{"compound": "BeZnCd2S4", "space_group": "P-42m", "method": "DFT-PBEsol", "incompressibility [GPa]": 73}
{"compound": "monoclinic TiRb₂F₄Cl₂", "space_group": "#12", "method": "DFT-PBEsol", "formation energy from the elements [eV per atom]": -2.80}
{"compound": "3C-SiC", "system": "+1.5% shear deformation between [110] and [001]", "method": "PET-OMat-S (machine-learned potential)", "strain energy [meV atom⁻¹]": 1.729, "shear stress τ [GPa]": 3.519}
{"compound": "rhombohedral NbLi₂SbO₆", "space_group": "#148", "system": "constrained to the Li₂NbBiO₆ lattice", "method": "r²SCANh", "calculated E_g (direct) [eV]": 4.357}
{"compound": "BaCaCu", "space_group": "P4/nmm", "method": "HSEsol+SOC", "atomic volume [Å³ per atom]": 33.3}
{"compound": "tetragonal InTi₂ScC", "space_group": "#123", "method": "optB88-vdW", "lowest ω_opt(Γ) (< 0 if imaginary) [cm^-1]": 129.4}
{"compound": "orthorhombic Lu₂O₃", "space_group": "#62", "experiment": "Lu2O3 (I213): volume 14.02 Å³/atom (diffraction)", "method": "MACE-MPA-0+D3(BJ) (machine-learned potential)", "atomic volume [Å³ per atom]": 11.7}
{"compound": "MgZr2Rh", "space_group": "P4mm", "system": "+1.5% uniaxial strain along [110]", "method": "DFT-HSE06", "calculated electronic band gap [eV]": 0.00}
{"compound": "rhombohedral LaLi₂O₆I", "space_group": "#148", "system": "P = 8 GPa", "method": "DFT-r2SCAN", "lattice parameter a [angstrom]": 5.039, "c-axis length [angstrom]": 16.02, "mass per unit volume [g/cm^3]": 5.314, "mean nearest-neighbour distance [angstrom]": 1.920, "average of the 6 shortest interatomic distances from the La site [angstrom]": 2.381}
{"compound": "cubic PbTiBa₂O₆", "space_group": "#225", "method": "HISS", "calculated E_g (direct) [eV]": 3.743}
{"compound": "rhombohedral Sn₂AuSb", "space_group": "#166", "system": "(0001) in-plane biaxial strain of +3%, no out-of-plane cell relaxation", "method": "DFT-r2SCAN", "lowest ω_opt(Γ) (< 0 if imaginary) [cm^-1]": 55.25}
{"compound": "cubic Sn₂V₆O", "space_group": "#225", "method": "PET-OMat-S (machine-learned potential)", "atomic volume [Å³ per atom]": 16.8}
{"compound": "tetragonal FeNb₂Ta₂", "space_group": "#139", "method": "DFT-PBEsol", "remark": "doubtful: it relaxed to a cell whose proportions differ from the given one's by over 8%", "atomic volume [Å³ per atom]": 16.0}
{"compound": "rhombohedral AlTe", "space_group": "#166", "method": "r²SCAN+D3(BJ)", "atomic volume [Å³ per atom]": 31.3}
{"compound": "ScAg2Ga", "space_group": "P4/mmm", "method": "PET-OMAD-S (machine-learned potential)", "incompressibility [GPa]": 84}
{"compound": "hexagonal Cu₃SrSi₂", "space_group": "#191", "method": "DFT-HSE06", "calculated electronic band gap [eV]": 0.00}